DFT results

[PET-OMat-S (machine-learned potential)] Pt3Cu5 (No. 119): volume = 13.3 Å³ per atom
[PBEsol] BaAg2As2 (I4/mmm), +0.8% uniaxial strain along [001]: volume = 22.7 Å³ per atom [measured: unstrained BaAg2As2 (I4/mmm): volume = 23.02 Å³/atom (295 K, diffraction)]
[SevenNet-0 (machine-learned potential)] CdMgSe2 (P3m1): volume = 28.5 Å³ per atom
[PET-MAD-S 1.6 (machine-learned potential)] VPO5 (P42/mbc), +2% uniaxial strain along [001]: volume = 13.0 Å³ per atom [measured: unstrained VPO5 (Pnma): volume = 11.87 Å³/atom (diffraction)]